Calculated properties

[r²SCANh] Ba3TeF4 (space group P4/mmm): calculated smallest direct band-gap energy E_g,dir = 3.34 eV, crystallographic density D_x = 5.29 g/cm3
[r²SCAN+D4] CuBr2 (space group C2/m): calculated smallest direct band-gap energy E_g,dir = 0.81 eV
[HSE06] AlSbI6 (space group C2/m): calculated smallest direct band-gap energy E_g,dir = 2.68 eV
[HSE06] BaSrScNbO6 (space group F-43m): calculated smallest direct band-gap energy E_g,dir = 4.30 eV, crystallographic density D_x = 5.64 g/cm3, energy relative to competing phases = 14 meV/atom
[PBEsol] Li2GeO3 (space group Cmc21): calculated smallest direct band-gap energy E_g,dir = 3.78 eV [experiment: optical gap = 6.0 eV]
[HSE06] Bi3TeSe2F3 (space group Cm): calculated smallest direct band-gap energy E_g,dir = 2.07 eV
[HSE06] SnSi4Se2S4 (space group I-4m2): calculated smallest direct band-gap energy E_g,dir = 2.76 eV
[r²SCAN+U+rVV10] Mn2O2(SeO3) (space group P21/m): calculated smallest direct band-gap energy E_g,dir = 1.83 eV